{"formula": "ZrS2", "sg": "P2_1/c", "xc": "DFT (r2SCAN)", "remark": "doubtful: it includes the strain energy of another functional's geometry", "energy relative to the P42/nmc structure [meV/atom]": -171.1}
{"formula": "α-Na2MoO4", "case": "+1% uniaxial strain along [001], other dimensions held", "xc": "LAK", "energy relative to the unstrained cell [meV/atom]": 0.527, "uniaxial stress, positive in tension [GPa]": 1.242}
{"formula": "NaLiTe2", "sg": "P63/mmc", "case": "+1.5% biaxial strain in the (0001) plane, other dimensions held", "xc": "PBEsol+D3(BJ)", "remark": "doubtful", "density of states within about 0.2 eV of the Fermi level [states/eV per atom]": 0.051}
{"formula": "CuF2", "case": "nanosheet, -1.2% biaxial strain in its plane", "xc": "HSEsol", "net magnetic moment [μB per atom]": 0.33}
{"formula": "AlN", "expt.": "band gap 6.2 eV (wurtzite, 300 K, direct)", "xc": "HSE06@PBE", "calculated band gap [eV]": 5.60}
{"formula": "Gd2O2Se", "sg": "P-3m1", "case": "-1.2% uniaxial strain along [0001]", "xc": "MACE-MPA-0 (machine-learned potential)", "energy relative to the unstrained cell [meV/atom]": 1.131, "uniaxial stress, positive in tension [GPa]": -1.655}
{"formula": "CdTaVO6", "sg": "P-1", "case": "P-1 order with 33% unlike pairs", "xc": "DFT-PBEsol", "energy relative to the Cm order [meV/atom]": -13.45}
{"formula": "ZrTa2C3", "sg": "P-3m1", "case": "+2.4% uniaxial strain along [0001], other dimensions held", "xc": "PET-OMAD-S (machine-learned potential)", "lowest optical phonon at the zone centre (negative if imaginary) [cm⁻¹]": 98.30}
{"formula": "epsilon-Cu3Sn", "sg": "Pmmn", "case": "-3% uniaxial strain along [001]", "xc": "DFT-PBE", "density of states within about 0.2 eV of the Fermi level [states/eV per atom]": 0.255}
{"formula": "La3Pt3Sb4", "sg": "I-43d", "xc": "PET-MAD-S 1.6 (machine-learned potential)", "longitudinal speed of sound in a polycrystal [km/s]": 3.352, "transverse speed of sound in a polycrystal [km/s]": 1.780, "elastic Debye temperature [K]": 202.1}
{"formula": "ordered InTe0.125S0.375Se0.5", "sg": "P3m1", "case": "-1% uniaxial strain along [1-100]", "xc": "r2SCAN+D3(BJ)", "volume [Å³ per atom]": 29.0}
{"formula": "PdCuIn", "sg": "P3m1", "case": "on the lattice of NiCuIn", "xc": "DFT (LDA)", "density of states within about 0.2 eV of the Fermi level [states/eV per atom]": 0.318}
{"formula": "vacancy-ordered double perovskite Cs2TeCl6", "case": "at 1 GPa", "expt.": "Cs2TeCl6 (Fm-3m) at ambient pressure: optical gap 3.15 eV (powder, 300 K, UV-vis absorption)", "xc": "GW (G₀W₀@PBE)", "calculated band gap [eV]": 3.97}
{"formula": "ordered W0.5Mo0.5S1.5Se0.5", "sg": "P3m1", "case": "+2% biaxial strain in the (0001) plane, other dimensions held", "xc": "rev-vdW-DF2", "mean electron effective mass [electron masses]": 0.61}
{"formula": "C5Si", "sg": "P3m1", "case": "-0.75% biaxial strain in the (0001) plane", "xc": "PET-OMat-S (machine-learned potential)", "volume [Å³ per atom]": 7.2}
{"formula": "Ga5InAs6", "sg": "P3m1", "xc": "DFT-PBEsol", "formation energy [eV per atom]": -0.28}
{"formula": "ordered Sn0.5Ge0.5O2", "sg": "Cmmm", "case": "+2.4% uniaxial strain along [010]", "xc": "GW (G₀W₀@PBE)", "calculated band gap [eV]": 2.53}
{"formula": "wurtzite AlSb", "sg": "P63mc", "expt.": "AlSb (F-43m): smallest direct gap 2.22 eV", "xc": "GW (G₀W₀@PBEsol)", "calculated smallest direct gap [eV]": 1.500}
{"formula": "tausonite (SrTiO3)", "case": "+1% biaxial strain in the (001) plane", "xc": "DFT-PBEsol", "energy relative to the unstrained cell [meV/atom]": 2.576, "mean in-plane stress, positive in tension [GPa]": 3.708}
{"formula": "FeAl2B6", "sg": "R-3m", "xc": "DFT-PBE", "net magnetic moment [μB per atom]": 0.22}
{"formula": "ordered Zr0.75Hf0.25O2", "sg": "Pmmm", "xc": "DFT-PBEsol", "formation energy [eV per atom]": -3.55}
{"formula": "CdH2O2", "case": "nanosheet", "xc": "PBEsol+U", "remark": "doubtful", "hole mass (harmonic mean over directions) [m_e]": 1.229}
{"formula": "TaN", "sg": "P-6m2", "expt.": "TaN (hcp): Young's modulus 575.6 GPa", "xc": "DFT (LDA)", "density of states within about 0.2 eV of the Fermi level [states/eV per atom]": 0.038, "shear modulus (Hill average) [GPa]": 266.3, "Young's modulus (Hill average) [GPa]": 648.3, "energy relative to the P-62m structure [meV/atom]": 1.92, "Poisson's ratio (Hill average)": 0.217, "longitudinal speed of sound in a polycrystal [km/s]": 6.893}
{"formula": "In3B5N8", "sg": "P3m1", "xc": "r2SCAN+D3(BJ)", "formation energy [eV per atom]": 0.12}